Computed values

Q: What does r2SCAN meta-GGA give for calcium fluoride (CaF2) (P42/mnm)?
A: The V/N is 16 Å³/atom.
Experimentally, CaF2 (Fm-3m) has a volume of 13.59 Å³/atom (diffraction).

Task: estimate the MACE-MPA-0+D3(BJ) (machine-learned potential) result for C5H5ClIN (P21/m) (-1.5% [001] uniaxial strain) (remark: doubtful: it relaxed to a cell whose proportions differ from the given one's by over 8%).
Answer: V/N 15 Å³/atom
In the lab, unstrained C5H5ClIN (P21/m) shows a volume of 14.63 Å³/atom (295 K, diffraction).

Q: What does HSE06+D3 give for H2O6P2Zr (P-3m1)?
A: The V/N is 13 Å³/atom.
In the lab, H2O6P2Zr (P-3m1) shows a volume of 12.89 Å³/atom (diffraction).

Q: What does DFT (PBEsol) give for La2LiO6Ru (C2/m) (biaxially strained by -2.4% in the (001) plane)?
A: The V/N is 12 Å³/atom.
Measurements on unstrained La2LiO6Ru (P21/c) find a volume of 12.20 Å³/atom (diffraction).

Q: What does SevenNet-0 (machine-learned potential) give for AgCuNi12Rh2 (Cmmm)?
A: The V/N is 12 Å³/atom.

Q: What does r2SCAN meta-GGA give for Al2CrRh4Ru (P4/mmm)?
A: The V/N is 14 Å³/atom.

Task: estimate the r2SCAN+rVV10 result for Al3Ir2Pt (Cmmm).
Answer: V/N 14 Å³/atom

Task: estimate the r2SCAN meta-GGA result for Cs4In4Po3Te (Cm).
Answer: V/N 45 Å³/atom

Q: What does EAM (force field) give for TiMo7 (Cmmm)?
A: The V/N is 16 Å³/atom.

Q: What does HSE06 hybrid DFT give for AsK2PSi (Ima2) (-0.8% [001] uniaxial strain)?
A: The V/N is 28 Å³/atom.

Task: estimate the EAM (force field) result for W3Mo2 (Fmmm) (-1.5% uniaxial strain along [001]).
Answer: V/N 16 Å³/atom

Q: What does DFT (PBEsol) give for In4IrPt3Sr2 (P-4m2) (pressure: 1.5 GPa)?
A: The V/N is 22 Å³/atom.

Task: estimate the MACE-MPA-0+D3(BJ) (machine-learned potential) result for SrCuInS3 (Cmcm) (-1% uniaxial strain along [001]).
Answer: V/N 20 Å³/atom

Task: estimate the rev-vdW-DF2 result for Ti2WS2Se4 (P3m1).
Answer: V/N 21 Å³/atom

Q: What does rSCAN give for HgMgTe2 (Pmn21)?
A: The V/N is 35 Å³/atom.

Task: estimate the DFT (PBEsol) result for thallium(I) orthovanadate (Tl3VO4) (Imm2).
Answer: V/N 19 Å³/atom